Computed values

r²SCAN predicts that Ir1 Mo1 Ti1 Zr1 [No. 216] (using the TiTaMoIr cell parameters) has an average DOS within approximately ±0.2 eV of the Fermi level of 0.760 states/eV per atom, a mean carrier speed at the Fermi energy of 3.916 10⁵ m/s, a direction-averaged ωp of 5.313 eV and a ρ0λ averaged over transport directions of 8.609 10⁻¹⁶ Ω m².
GGA-PBEsol gives C1 Hf1 Mo1 [No. 157] a V/N of 13.7 Å^3/atom.
HSE predicts that Hf1 O6 Sn2 [No. 162] (uniaxial strain ε = +2.4% along [0001]) has a calculated band gap of 4.93 eV.
GGA-PBEsol predicts that Al2 Mn1 S2 Se2 [No. 1] has a magnetic moment of 0.71 μB/atom.
GGA-PBEsol gives Br4 In1 Na1 Rb2 [No. 10] a CBM effective mass of 0.56 m₀.
PBE0-1/3 predicts that F6 Ni1 Zr1 [No. 225] ((001) in-plane biaxial strain of +1.5%) has a lowest zone-centre optic mode frequency (negative when imaginary) of 50.04 cm^-1.
LDA predicts that Au2 Bi1 Cs4 Sb1 [No. 38] has a harmonic average of the effective mass of holes over crystal directions of 1.079 m₀.
GGA-PBEsol predicts that hcp Ga (remark: without LO-TO splitting) has a highest phonon wavenumber at q = 0 (without LO–TO splitting) of 146 cm^-1. Experiment gives Ga (Cmce) a highest zone-centre phonon of 246 cm⁻¹ (Raman scattering).
v2-sregTM predicts that ordered AlAs₀.₂Sb₀.₈ [No. 44] has a calculated band gap of 1.12 eV.
HSE predicts that V3Nb3Pt2 [Pmm2] has a V/N of 15.4 Å^3/atom.
DD-RSH-CAM+SOC gives Se4 Si1 Tl2 Zn1 [No. 121] a calculated direct band gap of 1.101 eV.
PBEsol+DMFT gives antiperovskite Mn₄N [No. 221] (uniaxial ε_[001] = +1.5%, ε⊥ = 0) a largest lasting magnetic moment of any d shell in the paramagnetic regime of 3.877 Bohr magnetons and a maximum equal-time d-shell moment of 3.965 Bohr magnetons.
r²SCAN0 gives B1 Ba1 Se3 [No. 1] (using the BaBS₃ cell parameters) a calculated band gap of 2.55 eV.
MACE-MPA-0 (machine-learned potential) predicts that Y2MnRu3Si4 [C222] has a Voigt–Reuss–Hill shear modulus of 61.81 GPa, a VRH Young's modulus of 160.1 GPa, a Γ-point frequency of the computational cell's topmost phonon branch of 381.5 cm^-1, a formation energy referenced to the I4/mmm phases of YMn₂Si₂ and YRu₂Si₂ of 10.79 meV atom⁻¹, a Poisson's ratio (Voigt–Reuss–Hill average) of 0.295 and a longitudinal acoustic velocity (polycrystalline average) of 5.759 km/s.
HSE gives Pb3 S3 Se2 Sn2 [No. 166] a calculated direct band gap of 0.345 eV.
r²SCAN+rVV10 predicts that BiSbO4 [I41/a] has a V/N of 13.5 Å^3/atom. In the lab, BiSbO4 (C2/c) shows a volume of 12.86 Å³/atom (293 K, diffraction).